Computed values

Calculations on Sn2LaTaO6 (C2/m) with MACE-MPA-0 (machine-learned potential) yield a volume of 15.9 Å³/atom. Calculations on α-cristobalite SiO2 (P43212) with non-SCC DFTB (tight binding) yield a volume of 13.5 Å³/atom. In the lab, it shows a volume of 14.35 Å³/atom (diffraction). With PET-OMAD-S (machine-learned potential), we obtain for NbTi3C2Si2 (Pmm2) a volume of 13.5 Å³/atom. Calculations on ZrHf2Nb2N5 (Imm2) (on the lattice of ZrTi2Nb2N5) with DFT-PBE yield a density of states within about 0.2 eV of the Fermi level of 0.363 states/eV per atom. With r²SCAN+rVV10, we obtain for MgLa2O4 (I4/mmm) (+1.6% uniaxial strain along [110]) a theoretical band gap of 2.90 eV. With DFT-r2SCAN, we obtain for TaN (P6_3/mmc) (-1.5% biaxial strain in the (11-20) plane) a lattice constant a of 2.926 Å, a lattice constant c of 5.560 Å, a density of 15.51 g/cm³, a mean distance to the nearest neighbour of 2.184 Å, a shortest distance from N to its first shell of neighbours of 2.184 Å and a longest distance from N to its first shell of neighbours of 2.202 Å. Measurements on unstrained TaN (P63/mmc) find a = 3.048, c = 4.918 Å (diffraction). Measurements on unstrained TaN (ε, hexagonal B35) find a density of 14.3 g/cm³. With DFT (LDA), we obtain for K2CaC2O6 (R-3m) (-3% biaxial strain in the (0001) plane) a theoretical smallest direct gap of 4.164 eV. With DFT-PBE, we obtain for Ba2PCl (R-3m) (+1.5% uniaxial strain along [1-100]) a volume of 37.1 Å³/atom. Measurements on unstrained Ba2PCl (R-3m) find a volume of 35.15 Å³/atom (diffraction).